{"compound": "CoCl₂", "space_group": "Fm-3m", "method": "optB88-vdW", "remark": "not the ground state", "V/N [Å3/atom]": 19, "expt.": "CoCl2 (R-3m): volume = 21.09 Å³/atom (diffraction)"}
{"compound": "pyrite-type PtP₂", "space_group": "Pa-3", "method": "rev-vdW-DF2", "V/N [Å3/atom]": 16, "expt.": "volume = 15.40 Å³/atom (diffraction)"}
{"compound": "Si₂SSe₃", "space_group": "C2/m", "system": "C2/m ordering, 0% unlike pairs", "method": "HSE06+D3", "V/N [Å3/atom]": 29}
{"compound": "MoZr₄Ge₃", "space_group": "I4/mcm", "method": "HSE06", "V/N [Å3/atom]": 18}
{"compound": "Mn₂BaN₃", "space_group": "Cmcm", "method": "r2SCAN", "V/N [Å3/atom]": 15}
{"compound": "C₄Se₆", "space_group": "P2₁/c", "system": "at 2 GPa", "method": "SevenNet-0+D3(BJ) (machine-learned potential)", "remark": "doubtful: it relaxed to a cell whose proportions differ from the given one's by over 8%", "V/N [Å3/atom]": 19}
{"compound": "PtGe₆S₂Se₅", "space_group": "C2/m", "system": "at 0.5 GPa", "method": "PBEsol", "V/N [Å3/atom]": 20}
{"compound": "Mn5Co6Si", "space_group": "Immm", "method": "r2SCAN", "V/N [Å3/atom]": 11}
{"compound": "tetragonal InTlTe₂", "space_group": "I4/mcm", "system": "biaxial ε∥ = -1%, (100) plane", "method": "PBEsol", "V/N [Å3/atom]": 31, "expt.": "unstrained InTlTe2 (I4/mcm): volume = 32.28 Å³/atom (diffraction)"}
{"compound": "Dy₂SbO₂", "space_group": "I4/mmm", "method": "MACE-MPA-0 (machine-learned potential)", "V/N [Å3/atom]": 20}
{"compound": "body-centered cubic V", "system": "biaxial ε∥ = +1%, (111) plane", "method": "HSE06", "V/N [Å3/atom]": 13, "expt.": "unstrained V (Im-3m): volume = 13.85 Å³/atom (300 K, diffraction)"}
{"compound": "Ti₆O", "space_group": "P-31m", "method": "GFN1-xTB (tight binding)", "V/N [Å3/atom]": 16, "expt.": "volume = 15.43 Å³/atom (diffraction)"}
{"compound": "PbAuPdZr", "space_group": "F-43m", "method": "HSEsol", "V/N [Å3/atom]": 19}
{"compound": "RuPd2Au6", "space_group": "Immm", "method": "r2SCAN", "V/N [Å3/atom]": 17}
{"compound": "Sn₂InPd₆", "space_group": "C2/m", "method": "PBEsol", "V/N [Å3/atom]": 16}
{"compound": "Al₃Ga₃InP₇", "space_group": "R3m", "method": "r2SCAN", "V/N [Å3/atom]": 21}
{"compound": "YAgSi", "space_group": "P63/mmc", "method": "PBEsol", "V/N [Å3/atom]": 20}
{"compound": "AgSc4AlSe8", "space_group": "P-42m", "method": "MS2", "V/N [Å3/atom]": 29}
{"compound": "Mn₂HfAs₂", "space_group": "I4/mmm", "system": "biaxial ε∥ = +1%, (110) plane", "method": "LDA", "V/N [Å3/atom]": 14}
{"compound": "InBiF₆", "space_group": "R-3", "method": "LDA", "V/N [Å3/atom]": 14}
{"compound": "CoNb₂", "space_group": "P-3m1", "method": "r2SCAN", "V/N [Å3/atom]": 16}
{"compound": "Cd3Hg2S5", "space_group": "Imm2", "system": "-0.75% biaxial strain in the (001) plane", "method": "r2SCAN", "V/N [Å3/atom]": 26}
{"compound": "TiNi austenite", "system": "at 16 GPa", "method": "vdW-DF-cx", "V/N [Å3/atom]": 12, "expt.": "TiNi (P21/m) at ambient pressure: volume = 13.70 Å³/atom (diffraction)"}
{"compound": "Li6UO6", "space_group": "R-3m", "system": "+1% uniaxial strain along [1-100]", "method": "BEEF-vdW", "V/N [Å3/atom]": 12, "expt.": "unstrained Li6UO6 (R-3m): volume = 11.35 Å³/atom (diffraction)"}
{"compound": "Mo₂WS₆", "space_group": "P-6m2", "method": "r²SCAN+D3(BJ)", "V/N [Å3/atom]": 18}
{"compound": "K₂CN₂", "space_group": "C2/m", "method": "HSE06", "V/N [Å3/atom]": 18}
{"compound": "C₄H₁₀O", "space_group": "P1", "system": "at 6 GPa", "method": "r²SCAN+D3(BJ)", "V/N [Å3/atom]": 6, "expt.": "C4H10O (P1) at ambient pressure: volume = 7.99 Å³/atom (110 K, diffraction)"}
{"compound": "Ga₄Ta₂Sc", "space_group": "I4/mmm", "method": "SevenNet-l3i5 (machine-learned potential)", "V/N [Å3/atom]": 18}
{"compound": "AlNaBaF₆", "space_group": "P312", "system": "at 1.5 GPa", "method": "MACE-MPA-0 (machine-learned potential)", "V/N [Å3/atom]": 16, "expt.": "AlNaBaF6 (Pna21) at ambient pressure: volume = 13.93 Å³/atom (diffraction)"}
{"compound": "AlCoRuV", "space_group": "P4mm", "method": "PET-OMat-S (machine-learned potential)", "V/N [Å3/atom]": 13}
{"compound": "InAuCu₂", "space_group": "P4/mmm", "method": "AM05", "V/N [Å3/atom]": 15}
{"compound": "Au3InBi", "space_group": "P3m1", "method": "WC", "V/N [Å3/atom]": 23}